{"compound": "C", "system": "substitutional phosphorus (P(C)) in a sheet, 3.12% P substitution", "method": "PBE0", "ionization energy [eV]": 5.11}
{"compound": "ordered Mg0.5Cd0.5S0.5Se0.5", "space_group": "P3m1", "system": "neutral vacancy on the cadmium sublattice (V(Cd)), periodic cell with 36 atoms", "method": "DFT (PBE)", "net spin moment of the cell [μB]": 1.997, "largest spin moment on one atom [μB]": 0.451}
{"compound": "(010) PtNiSn2 surface", "space_group": "Pnnm", "system": "10.6 Å thick film", "method": "DFT (PBE)", "mean distance to the nearest neighbour [Å]": 2.643, "distance between the film's outermost nuclei [Å]": 9.116, "shortest distance between two atoms [Å]": 2.628}
{"compound": "(11-20) K2PtC2 surface", "space_group": "P-3m1", "system": "7.6 Å thick film", "method": "MACE-MPA-0 (machine-learned potential)", "surface energy [J/m²]": 0.35}
{"compound": "CsYHgSe3", "space_group": "Cmcm", "method": "DFT (PBEsol)", "volume [Å³ per atom]": 30.4, "observed": "volume 30.65 Å³/atom (153 K, diffraction)"}
{"compound": "Ga2NP", "space_group": "P3m1", "system": "sulfur dopant on a phosphorus site (S(P)), substituted fraction x = 1/9", "method": "DFT (PBEsol)", "substitution energy [eV]": -0.73}
{"compound": "tetragonal SiS2", "space_group": "I-42d", "system": "neutral S vacancy, 24-atom cell, Si-rich", "method": "DFT (PBEsol)", "formation energy [eV]": 1.21}
{"compound": "Ga2SbAs", "space_group": "P3m1", "system": "neutral Sb vacancy (site 1 of 3), 36-atom cell", "method": "PW91", "calculated gap between filled and empty levels [eV]": 0.000}
{"compound": "HgAs2O6", "space_group": "P-31m", "system": "(11-20) surface, 9.9 Å film", "method": "DFT (PBEsol)", "ionization energy [eV]": 7.04}
{"compound": "Au3Zn", "space_group": "Pm-3m", "system": "(111) surface, 9.3 Å film", "method": "DFT (PBE)", "remark": "doubtful: it includes the strain energy of another functional's geometry", "surface energy [J/m²]": 0.56}
{"compound": "(110) ordered W0.5Mo0.5Si2 surface", "space_group": "Cmme", "system": "5.9 Å thick film", "method": "rSCAN", "density of states within about 0.2 eV of the Fermi level [states/eV per atom]": 0.517}
{"compound": "Ta3WC2", "space_group": "P3m1", "method": "SCAN", "density of states within about 0.4 eV of the Fermi level [states/eV per atom]": 0.305}
{"compound": "YCN", "space_group": "C2/m", "system": "(010) surface, 5.6 Å film", "method": "DFT (r2SCAN)", "mean distance to the nearest neighbour [Å]": 1.665, "distance between the film's outermost nuclei [Å]": 4.137, "shortest distance between two atoms [Å]": 1.253}
{"compound": "GaAlAs2", "space_group": "P3m1", "system": "neutral Al vacancy, under -0.8% of biaxial strain in the (0001) plane, 36-atom cell", "method": "DFT (PBEsol)", "calculated widest gap near the Fermi level [eV]": 0.621, "calculated gap between filled and empty levels [eV]": 0.000}
{"compound": "Sb2SeTe2", "space_group": "R3m", "method": "PBE+D3(BJ)", "calculated smallest direct gap [eV]": 0.186, "observed": "Sb2SeTe2 (alloy, R-3m): band gap 0.24 eV (300 K, infrared transmission)"}
{"compound": "ZnSnO3", "space_group": "C2/m", "system": "(001) surface, 22.9 Å film", "method": "WC", "ionization energy [eV]": 7.57}
{"compound": "(11-20) Si3CGe2 surface", "space_group": "P3m1", "system": "7.3 Å thick film", "method": "DFT (PBEsol)", "work function [eV]": 4.70}
{"compound": "(10-10) R8 Ge surface", "system": "3.6 Å thick hydrogen-passivated film", "method": "DFT (r2SCAN)", "electron affinity [eV]": 3.12}
{"compound": "Ca2PbF6", "space_group": "P-3m1", "method": "RPBE", "remark": "doubtful", "electron effective mass [electron masses]": 0.79}
{"compound": "CdZnSnO4", "space_group": "Imma", "method": "SevenNet-l3i5 (machine-learned potential)", "volume [Å³ per atom]": 13.3}
{"compound": "Pd3IrCo12", "space_group": "P-6m2", "method": "DFT (PBEsol)", "magnetic moment [μB per atom]": 1.34}
{"compound": "(100) CaMnSi surface", "space_group": "P4/nmm", "system": "7.9 Å thick film", "method": "RPBE", "magnetic moment [μB per atom]": 0.73}
{"compound": "(010) BiSeI surface", "space_group": "Pnma", "system": "4.2 Å thick film", "method": "DFT-LDA", "ionization energy [eV]": 6.20, "observed": "BiSeI (Pnma): ionisation energy 6.3 eV (approximate, BiOI contamination on sample surface)"}
{"compound": "ordered Mg0.25Cd0.5Zn0.25S", "space_group": "P3m1", "method": "PW91", "electron effective mass [electron masses]": 0.17}